DFT results

As3B2Ga3N3Sb (P31m, No. 157), at 4.5 GPa by LAK => cell volume per atom 14.9 Å³/atom
Al2Fe2Si (P-3m1, No. 164) by MACE-MPA-0 (machine-learned potential) => cell volume per atom 13.3 Å³/atom
IrMoO5 (Amm2, No. 38), at 8 GPa by PET-OMat-S (machine-learned potential) => cell volume per atom 12.9 Å³/atom
silica (Ama2, No. 40) by r2SCAN => cell volume per atom 15.2 Å³/atom [measured: SiO2 (P3221): volume = 12.54 Å³/atom (diffraction)]
Mn3Ni (Pm-3n, No. 223) by PET-OMat-S (machine-learned potential) => cell volume per atom 10.8 Å³/atom
Nb3VSi2Sn2 (P-6m2) by HSE06 => cell volume per atom 18.2 Å³/atom
CdPbAsSb (I212121) by PBEsol => cell volume per atom 32.5 Å³/atom
Y2Ni4AlSi3 (P-4m2) by r2SCAN => cell volume per atom 15.0 Å³/atom
Ag2Au5Ni (I4/mmm, No. 139) by PBEsol => cell volume per atom 16.1 Å³/atom
InK2O4Sc (P-6m2, No. 187), -1% biaxial strain in the (0001) plane by PBEsol => cell volume per atom 13.7 Å³/atom
europium(III) iodide (P63/m, No. 176) by PBEsol => cell volume per atom 37.1 Å³/atom
C9H7As3 (P-1) by r2SCAN+D3(BJ) => cell volume per atom 13.8 Å³/atom